Simulation summary

When Cd substituting for Cu (site 2 of 2) in Cu2SnCl6 (R3) (1 in 8) is calculated with rVV10 (remark: doubtful: the moment doesn't fit the electron count, so bands are partly filled on this k-mesh), the theoretical widest gap near the Fermi level is 1.782 eV and the theoretical gap between filled and empty levels is 0.000 eV.
When oxygen substituting for nitrogen in a sheet of AlB2N3 (8.33% O substitution) is calculated with hybrid DFT (HSE06), the theoretical widest gap near the Fermi level is 4.509 eV, the theoretical gap between filled and empty levels is 0.258 eV, the net spin moment of the cell is 1 μB and the largest spin moment on one atom is 0.028 μB.
We ran hybrid DFT (HSE06) on Li2CuAsS4 (I-42m) and found that its theoretical widest gap near the Fermi level is 2.222 eV and its theoretical gap between filled and empty levels is 2.222 eV.
When bromine substituting for chlorine in Ac2NOCl (No. 156) (sublattice concentration 1/9) is calculated with DFT (r2SCAN), the theoretical widest gap near the Fermi level is 2.069 eV and the theoretical gap between filled and empty levels is 2.069 eV.
When vanadium substituting for bismuth in Bi2Si3O9 (No. 176) (sublattice concentration 1/4) is calculated with PBE0, the theoretical widest gap near the Fermi level is 2.549 eV, the theoretical gap between filled and empty levels is 0.000 eV, the net spin moment of the cell is 2 μB and the largest spin moment on one atom is 1.912 μB.
We ran hybrid DFT (HSE06) on cadmium substituting for gold in NbAu3Te4 (No. 215) (sublattice concentration 1/12) and found that its theoretical widest gap near the Fermi level is 0.563 eV, its theoretical gap between filled and empty levels is 0.353 eV, its net spin moment of the cell is 1 μB and its largest spin moment on one atom is 0.449 μB.
When Cd2Hg4ZnTe7 (Cm) is calculated with hybrid DFT (HSE06), the theoretical widest gap near the Fermi level is 0.406 eV and the theoretical gap between filled and empty levels is 0.406 eV.
When FeRbS2 (No. 12) is calculated with N12-SX, the theoretical widest gap near the Fermi level is 2.100 eV, the theoretical gap between filled and empty levels is 2.100 eV and the largest spin moment on one atom is 3.052 μB. Experiment gives FeRbS2 (C2/c) an ordered moment of 1.8 μB (powder, for Fe, neutron diffraction).